formula; symmetry; system; theory; remark; result; experimental value
A15 Cr3Pt; -; at 2.5 GPa; DFT-r2SCAN; -; DOS near EF (about ±0.2 eV) 1.388 states/eV per atom; -
InSbSeTe2; R-3m; R-3m order with 0% unlike pairs; PET-OMat-S (machine-learned potential); doubtful: it includes the strain energy of another functional's geometry; heat of formation -0.2 eV/atom; -
diantimony tritelluride; I4_1md; -; PET-OMat-S (machine-learned potential); without LO-TO splitting; top zone-centre optical mode 154 cm-1; Sb2Te3 (rhombohedral, R-3m): highest zone-centre phonon = 165 cm⁻¹ (Raman spectroscopy)
LiCuIn2Se2S2; C2; -; PET-OMAD-S+D3(BJ) (machine-learned potential); -; bulk modulus B0 54 GPa; -
Y3FeGa5; P-62m; -; DFT-PBEsol; -; "crystal density 6.617 g/cm3; mean nearest-neighbour distance 2.687 Å; unit-cell edge length a 6.831 Å; unit cell dimension c 4.168 Å; mean radius of the first coordination shell around the gallium site 2.915 Å"; -
Sn2S3Te; P3m1; -; LDA (VWN); -; calculated band-gap energy 0.0 eV; -
Hf4CdGaN2; P-6m2; -; DFT-PBEsol; -; DOS near EF (about ±0.2 eV) 0.322 states/eV per atom; -
AuSnSb; F-43m; -; MS2; -; heat of formation -0.1 eV/atom; -
CdPb4Te2Se3; Cm; -; PET-OMat-S (machine-learned potential); -; mean atomic volume 32 Å³ per atom; -
V4GaGe; P4/mmm; -; PET-MAD-S 1.6 (machine-learned potential); -; "C44 83.25 GPa; νH 0.313; longitudinal acoustic velocity (polycrystalline average) 6.050 km s⁻¹; speed of sound (shear waves, polycrystal) 3.154 km s⁻¹; θD from the mean sound velocity 439.6 K"; -
Ag2Cu2TiS4; I-42m; -; DFT-HSE06; -; calculated direct band gap 2.845 eV; -
Mg7S5Se2; R-3m; -; DFT-PBEsol; -; CBM effective mass 0.32 m_e; -
Cr6PdGa; Pm-3; -; DFT-r2SCAN; doubtful: a missing or small moment may come from starting with too little spin, or none; DOS near EF (about ±0.2 eV) 0.947 states/eV per atom; -
hexagonal cadmium(II) selenide; -; +6.75% shear strain between [11-20] and [0001]; DFT-HSE06; -; "mean nearest-neighbour distance 2.654 Å; minimum first-shell coordination distance d_min of Cd 2.654 Å; largest Cd–ligand distance in the first coordination shell 2.669 Å"; -
MnCuCoAl; F-43m; -; OFR2; -; mean atomic volume 12 Å³ per atom; -
V8Ga4BC3; R3m; +0.8% biaxial strain in the (0001) plane; PET-MAD-S 1.6 (machine-learned potential); -; "energy difference ΔE with respect to the unstrained lattice 1.303 meV/atom; direction-averaged in-plane stress σip (positive for tension) 2.113 GPa"; -